Calculated properties

With PBE, we obtain for a neutral vacancy on the O sublattice (next to 4 Zn) in ordered Mg₀.₅Zn₀.₅O in P3m1 (32-atom cell, from the pure elements) (remark: doubtful: it includes the strain energy of another functional's geometry) a formation energy of 3.4 eV.
Calculations on rhombohedral InSe with PBE+D3(BJ) yield a lattice constant a of 4.038 angstrom, a lattice constant c of 24.92 angstrom, a ρ_calc of 5.487 g/cc, a mean nearest-neighbour distance of 2.662 angstrom and an average spacing between adjacent layers of 8.306 angstrom. Measurements on it find a = 4 Å (rhombohedral, X-ray diffraction) and a density of 5.53 g/cm³ (rhombohedral).
With PBE+D3(BJ), we obtain for ordered Ta₀.₅Nb₀.₅WSe₃.₅Te₀.₅ in Cm a DOS within ~0.4 eV of EF of 0.458 states/eV per atom and a formation energy referenced to the Cm phases of Nb₂W₂Se₇Te and Ta₂W₂Se₇Te of 1.492 meV atom⁻¹.
Calculations on Ti₂PbBaO₆ in I4mm with PBEsol yield an average volume per atom of 13 Å^3/atom.
With PBEsol, we obtain for a neutral vacancy on the In sublattice in InLu₃N₄ in C2/m (32-atom cell) an average outward displacement of the defect's nearest neighbors of 0.143 angstrom and a maximum displacement of a host atom from its unrelaxed position of 0.156 angstrom.
With PBEsol, we obtain for ZnSiO₃ in C2/m a Voigt–Reuss–Hill shear modulus of 63.92 GPa and a VRH Young's modulus of 171.5 GPa.
Calculations on Co substituting for Fe in CrFeO3 in R-3 (1 in 8) with r2SCAN yield a calculated largest gap near EF of 0.795 eV and a calculated highest occupied to lowest unoccupied eigenvalue gap of 0.000 eV. Experimentally, undoped CrFeO3 (alloy, R-3c) has a band gap of 1.67 eV (diffuse reflectance at room temperature).
With PBE, we obtain for a Zr dopant on a Ti site in rock-salt TiC (1 in 16) a lattice constant a of 4.363 angstrom, an average distance from the dopant site to its 6 nearest neighbors of 2.239 angstrom and a change in cell volume per atom of 1.897 %.
Calculations on ordered Hf₀.₅Zr₀.₅O₂(010) in P2₁/m (3.6 Å film) with HSE06@PBE yield an E_vac − E_CBM of 1.9 eV.
With PBEsol, we obtain for MnZnSe2 in P-3m1 a DOS within ~0.2 eV of EF of 0.332 states/eV per atom, an average electron speed at the Fermi level of 3.303 10⁵ m/s, a spin polarization P close to the Fermi level of 7.60 %, a Voigt–Reuss–Hill shear modulus of 19.37 GPa, a VRH Young's modulus of 53.19 GPa and an elastic stiffness coefficient c11 of 98.65 GPa.
Calculations on a P dopant on a Te site (site 2 of 3) in ordered SbTe₀.₅Se₀.₅ in P3m1 (1 in 9) with PBE+D3(BJ) (remark: doubtful) yield a substitutional energy of 0.7 eV.
With r²SCAN+D4, we obtain for a sheet of rhombohedral Bi2Te3 in R-3m (2 layers) a calculated smallest direct gap of 0.910 eV. As measured, bulk Bi2Te3 (R-3m) has a smallest direct gap of 0.18 eV.